DFT results

Q: What does PBEsol give for a (1 1 0) slab of tetragonal Hf2ZrC3 (I4/mmm) (4.6 Å film)?
A: The calculated energy gap is 0.00 eV.

When AuGa (Pnma) is measured, the band gap is 0 eV (a metal, no gap).
Task: estimate the HSEsol result for hexagonal AuGa (P63/mmc).
Answer: calculated energy gap 0.00 eV